DFT results

| crystal | symmetry | system | lab value | method | remark | result |
|---|---|---|---|---|---|---|
| zinc-blende cadmium(II) telluride | F-43m | uniaxial strain ε = -1.6% along [110] | unstrained CdTe (F-43m): volume 34.01 Å³/atom (diffraction) | DFT-PBEsol | - | cell volume per atom 34.0 Å3/atom |
| WC-type zirconium monotelluride | - | - | volume 23.68 Å³/atom (diffraction) | TM | - | cell volume per atom 23.5 Å3/atom |
| Zr4RhCu | Cmmm | - | - | HISS | - | computed VBM–CBM gap 0.00 eV |
| TaWTi2C4 | P3m1 | constrained to the TaWMo2C4 lattice | - | BLYP | - | DOS near EF (about ±0.2 eV) 0.566 states/eV per atom |
| Zr3As | Pm-3n | - | - | DFT (LDA) | - | Poisson's ratio (Hill) 0.355; vL (polycrystal) 4.805 km s⁻¹; aggregate shear-wave velocity VS 2.276 km s⁻¹; Debye temperature ΘD from the average sound velocity 284.9 K |
| V4ZnC2Sb | P-6m2 | - | - | DFT (LDA) | - | cell volume per atom 12.1 Å3/atom |
| PdCaF6 | R-3 | - | - | evGW0@r2SCAN | - | computed VBM–CBM gap 6.80 eV |
| CaSrF2 | C2/m | - | - | DFT-HSE06 | - | cell volume per atom 22.8 Å3/atom |
| Hf3TaC2N2 | Cmmm | - | - | DFT (LDA) | - | cell volume per atom 11.3 Å3/atom |
| ZrRuNiSi2 | I-4m2 | - | - | DFT-PBEsol | - | DOS near EF (about ±0.2 eV) 0.471 states/eV per atom; Voigt–Reuss–Hill shear modulus 99.50 GPa; Young's modulus E in the Hill approximation 255.6 GPa; elastic constant C11 300.3 GPa; elastic constant C12 146.9 GPa; elastic constant C13 136.2 GPa |
| CoPt3Al4 | R3 | at 3 GPa | - | DFT-HSE06 | - | computed VBM–CBM gap 0.00 eV |
| B19 TiAu martensite | - | - | - | r2SCAN+rVV10 | doubtful: the average over energy may be far from the value at the Fermi level itself, and can even change the other way | DOS near EF (about ±0.2 eV) 0.732 states/eV per atom |
| BaAu2Ga2 | I4/mmm | - | - | vdW-DF2 | - | cell volume per atom 27.1 Å3/atom |
| CdSc2O | R3m | on the lattice of MgSc2O | - | HSE03 | - | computed VBM–CBM gap 0.00 eV |
| SrPt2Al | R-3m | - | - | optB88-vdW | without LO-TO splitting | highest phonon wavenumber at q = 0 (without LO–TO splitting) 305 cm-1 |
| V5Mo2 | I4/mmm | - | - | TPSS | - | DOS near EF (about ±0.2 eV) 1.227 states/eV per atom |
| PbCdSe2 | R-3m | uniaxial strain ε = +1% along [0001] | - | r2SCANh | - | computed lowest direct bandgap 1.559 eV |
| InPd | Pm-3m | - | band gap 0 eV (B2, a metal, no gap) | DFT-HSE06 | - | computed VBM–CBM gap 0.00 eV |
| LaLuTa2O8 | C2 | - | - | DFT-HSE06 | - | computed lowest direct bandgap 5.868 eV |
| Ru2Si | Fm-3m | under 8 GPa | - | DFT-r2SCAN | - | lowest zone-center optical phonon frequency (negative if imaginary) 208.6 cm-1 |
| Ti2PdAl8 | P4/mmm | - | - | DFT-r2SCAN | - | cell volume per atom 16.0 Å3/atom |
| HfZr2Zn3 | P4/mmm | - | - | HISS | - | DOS near EF (about ±0.2 eV) 0.194 states/eV per atom |
| Ba3Lu4O9 | R3 | - | volume 16.24 Å³/atom (diffraction) | DFT-r2SCAN | - | cell volume per atom 16.1 Å3/atom |
| Mg2Hg2ZnS5 | R3m | - | - | DFT-PBEsol | - | elastic constant C13 42.97 GPa; elastic constant C33 98.84 GPa; elastic constant C44 15.57 GPa; Poisson's ratio (Hill) 0.365; vL (polycrystal) 4.183 km s⁻¹; aggregate shear-wave velocity VS 1.930 km s⁻¹ |